According to PBE0, LN-type zinc metatitanate has a calculated Eg (direct) of 5.247 eV. As measured, ZnTiO3 (R-3) has a band gap of 3.1 eV.

At the DFT-PBEsol level, InGa₂AlAs₄ [Cm, No. 8] shows an enthalpy of formation of -0.3 eV per atom.

At the DFT-PBEsol level, Zn₂STe [P3m1, No. 156] (biaxially strained by -2.25% in the (112̄0) plane, cell otherwise fixed) shows a calculated Eg of 0.2 eV. When unstrained ZnS0.5Te0.5 (alloy) is measured, the band gap is 2.36 eV.

According to Stillinger-Weber (force field), Zn₃S₂Se [C222, No. 21] (uniaxially strained by +2.4% along [010]) (remark: doubtful: it relaxed to a cell whose proportions differ from the given one's by over 8%) has an atomic volume of 20 Å3/atom.

According to PET-OMAD-S (machine-learned potential), Sn₃Si₅ [P3m1, No. 156] has a softest optical mode frequency at q = 0 (negative if unstable) of 36.82 cm^-1.

According to DFT-PBE, MgSn₅O₆ [P4mm, No. 99] (remark: doubtful: it includes the strain energy of another functional's geometry) has an enthalpy of formation of -1.3 eV per atom.

At the r2SCAN+D3(BJ) level, TiSnS₄ [Cm, No. 8] ((100)-plane biaxial strain: -3%) shows an E(ε) − E(0) of 21.64 meV/atom and an average in-plane stress (σxx + σyy)/2 (tensile > 0) of -5.505 GPa.

At the HSE06@PBE level, In₂AlN₃ [P3m1, No. 156] ((0001)-plane biaxial strain: +2%) shows a calculated Eg of 1.2 eV.

According to DFT-r2SCAN, HfSnO₄ [Pmn2₁, No. 31] (at 20 gigapascals) has an effective mass of electrons of 0.45 mₑ.

According to DFT-PBE, Nb₃WO₈ [P2/m, No. 10] (-3% strain along [010], no Poisson relaxation) (remark: doubtful) has an E(ε) − E(0) of 12.55 meV/atom.

According to DFT (LDA), In₂Al₂N₃P [Pmm2, No. 25] (uniaxially strained by +3% along [100]) has a near-Fermi-level density of states (DOS, window half-width ≈ 0.2 eV) of 0.060 states/eV per atom, an E(ε) − E(0) of 5.914 meV/atom and a uniaxial stress (tension positive) of 4.265 GPa.

According to PET-MAD-S 1.6 (machine-learned potential), SnAs₂S₂Te₂ [I4̄m2, No. 119] has an atomic volume of 25 Å3/atom.

According to GFN1-xTB (tight binding), NbSe₂ (niobium(IV) selenide) [P6₃/mmc, No. 194] (at 3 gigapascals) has a near-Fermi-level density of states (DOS, window half-width ≈ 0.2 eV) of 1.360 states/eV per atom.

At the DFT (LDA) level, K₂MnS₂ [Ibam, No. 72] (uniaxially strained by +1.6% along [100]) shows a total magnetic moment per atom of 1.0 μB per atom.

According to DFT (LDA), Ga₄N₃As [P3m1, No. 156] has a near-Fermi-level density of states (DOS, window half-width ≈ 0.2 eV) of 0.153 states/eV per atom.

At the DFT-r2SCAN level, Ni4Cd3Ge3 [P2/m] (at 20 GPa) shows a near-Fermi-level density of states (DOS, window half-width ≈ 0.2 eV) of 0.289 states/eV per atom.

According to PET-OMat-S (machine-learned potential), In₂AlGaAs₄ [Pm, No. 6] ((010)-plane biaxial strain: +1.5%) has an atomic volume of 27 Å3/atom.

At the DFT (LDA) level, InGa3N3As [P3m1] shows an atomic volume of 15 Å3/atom.

At the DFT-r2SCAN level, CoV₂RuO₆ [R3, No. 146] ((0001)-plane biaxial strain: +1%) (remark: doubtful: the run may have ended in a false, metastable or unconverged electronic or spin state) shows a cell length c of 13.79 Å, a mass density of 6.022 g/cm^3, a mean nearest-neighbour distance of 1.932 Å, a d_min(Co–first shell) of 1.977 Å, a longest Co bond length in the first coordination shell of 2.064 Å and a strain along the (0001) plane normal of -2.679 %.

At the DFT-r2SCAN level, Cu₁₂Sn₃Sb [Pmm2, No. 25] ((001)-plane biaxial strain: -0.75%) shows a longest Cu bond length in the first coordination shell of 3.092 Å and a strain along the (001) plane normal of 1.083 %.

At the bond-order (force field) level, wurtzite ZnTe [P63mc] (+3% biaxial strain in the (0001) plane) shows an E(ε) − E(0) of 13.72 meV/atom and an average in-plane stress (σxx + σyy)/2 (tensile > 0) of 2.483 GPa.

At the DFT-PBEsol level, a sheet of Cd₂SSe shows a mean nearest-neighbour distance of 2.671 Å, a separation of the outermost nuclei along the surface normal of 3.137 Å, a lattice parameter a of 3.803 Å and a mean radius of the first coordination shell around the cadmium site of 2.707 Å.

According to revPBE, ScZrCo₄ [F4̄3m, No. 216] (remark: doubtful: it includes the strain energy of another functional's geometry) has an enthalpy of formation of -0.3 eV per atom.

According to DFT-r2SCAN, In2GaAsSb2 [Imm2] (+2.4% biaxial strain in the (010) plane) has an atomic volume of 32 Å3/atom.

At the DFT-PBE level, W₄MoCAs₄ [P3m1, No. 156] ((112̄0)-plane biaxial strain: -1.5%) shows an atomic volume of 15 Å3/atom.

At the DFT-PBE level, La2Sc2Si3 [P-6m2] (at 1.5 GPa) shows a near-Fermi-level density of states (DOS, window half-width ≈ 0.2 eV) of 1.212 states/eV per atom.

At the DFT-PBE level, Ta₃AlC₂ [P6₃/mmc, No. 194] (biaxially strained by +2.4% in the (101̄0) plane, cell otherwise fixed) shows a near-Fermi-level density of states (DOS, window half-width ≈ 0.4 eV) of 0.233 states/eV per atom, an E(ε) − E(0) of 24.02 meV/atom and an average in-plane stress (σxx + σyy)/2 (tensile > 0) of 11.40 GPa.

According to HSE06@PBE, NaBiS₂ (sodium bismuth disulfide) [R3̄m, No. 166] has a calculated Eg of 2.1 eV. Experiment gives NaBiS2 (alloy, Fm-3m) a band gap of 1.4 eV (nanostructure, optical absorption).

At the DFT-PBEsol level, BAlPSb [R3m] (at 4 GPa) shows an atomic volume of 17 Å3/atom.

According to DFT-PBE, PdPtGe [Pm] (+0.8% biaxial strain in the (010) plane) has a longest Pt bond length in the first coordination shell of 2.978 Å and a strain along the (010) plane normal of -1.423 %.

According to DFT-PBE, Pt3Cu3Si2 [Pmmm] has an atomic volume of 14 Å3/atom.

At the LDA (VWN) level, SrMgSeTe [R3m] shows a calculated Eg (direct) of 1.589 eV.